Q: What does DFT-LDA give for full-Heusler InNi$_2$Ti (under biaxial strain of -0.75% in the (001) plane)?
A: The atomic volume is 13.4 A^3/atom.

Task: estimate the PET-MAD-S 1.6 (machine-learned potential) result for GeSn$_4$C (Imm2, orthorhombic).
Answer: atomic volume 25.9 A^3/atom

Task: estimate the MACE-MPA-0 (machine-learned potential) result for WNb6 (Fmmm) (+2.4% uniaxial strain along [100]).
Answer: atomic volume 18.1 A^3/atom

Q: What does DFT (PBE) give for TiNb$_4$N$_5$ (I4/mmm, tetragonal)?
A: The atomic volume is 10.6 A^3/atom.

Q: What does WC give for tantalum arsenide (TaAs) (Fm$\bar{3}$m, cubic)?
A: The atomic volume is 17.8 A^3/atom.

Task: estimate the r2SCAN meta-GGA result for Pt2Si (I4/mmm).
Answer: atomic volume 15.4 A^3/atom
Measurements on Pt2Si (I4/mmm) find a volume of 15.49 Å³/atom (diffraction).

Q: What does rVV10 give for HfSTe (P3m1)?
A: The atomic volume is 26.8 A^3/atom.

Q: What does DFT (PBE) give for Co$_3$Fe (Pm$\bar{3}$m, cubic)?
A: The atomic volume is 11.1 A^3/atom.